First-principles data

Formula & Symmetry & System & Functional & Volume [Å³ per atom] & expt. \\
\hline
ordered Hf₀.₂₅Zr₀.₇₅O₂ & #38 & - & PET-MAD-S 1.6 (machine-learned potential) & 11.3 & - \\
AuInSi & I4mm & - & rev-vdW-DF2 & 20.0 & - \\
ordered Sc₀.₂₅In₀.₂₅Al₀.₅N & #82 & -1% biaxial strain parallel to (001) & PET-OMAD-S (machine-learned potential) & 12.4 & - \\
ordered ZnS₀.₆Se₀.₂Te₀.₂ & #160 & -1.2% biaxial strain parallel to (0001) & DFT-LDA & 20.6 & - \\
AuSn8Sb & C222 & +3% biaxial strain in the (100) plane & GGA-PBE & 29.1 & - \\
MoVN2 & P-6m2 & - & GGA-PBE & 9.4 & - \\
VPtNi & Imm2 & -2.4% biaxial strain in the (010) plane & GGA-PBE & 12.9 & - \\
NiPt & #166 & - & GGA-PBEsol & 13.0 & - \\
In5P4Sb & R3m & -1% biaxial strain in the (11-20) plane & GFN1-xTB (tight binding) & 27.5 & - \\
SnGe3Si2N8 & Pm & +1.6% biaxial strain in the (001) plane & CHGNet 0.3.0 (machine-learned potential) & 13.0 & - \\
Nb₅N₆ & #193 & - & PET-OMat-S (machine-learned potential) & 11.4 & volume = 11.02 Å³/atom (diffraction) \\
SnSiO4 & P21/c & - & r²SCAN & 9.1 & - \\
LaBiAl₂O₆ & #155 & - & GGA-PBE & 11.2 & - \\
ordered CdS₀.₅Se₀.₂₅Te₀.₂₅ & #47 & - & DFT-LDA & 22.0 & - \\
Ga₅AlN₆ & #156 & -0.5% biaxial strain parallel to (0001) & GFN1-xTB (tight binding) & 12.8 & - \\
TiSiC₂ & #115 & - & r²SCAN+rVV10 & 11.7 & - \\
Au₃CuSn₄ & #10 & - & r²SCAN & 21.9 & - \\
HfZrNbN₃ & #156 & +2.4% biaxial strain parallel to (0001) & GGA-PBEsol & 11.5 & - \\
InGa3As4 & P-43m & - & PET-OMAD-S+D3(BJ) (machine-learned potential) & 23.3 & - \\
CoNiCuSn & #11 & uniaxially strained by +0.75% along [001] & MACE-MPA-0 (machine-learned potential) & 13.4 & - \\
Ba₂Ta₂O₇ & #74 & +2.25% biaxial strain parallel to (010) & GGA-PBE & 15.5 & - \\
B2 ZrCu & - & - & EAM (force field) & 16.2 & - \\
Mg₂Cd₂Zn₃Se₇ & #160 & - & SevenNet-0+D3(BJ) (machine-learned potential) & 25.3 & - \\
ScBiMn2O6 & R3 & - & SevenNet-l3i5 (machine-learned potential) & 12.2 & - \\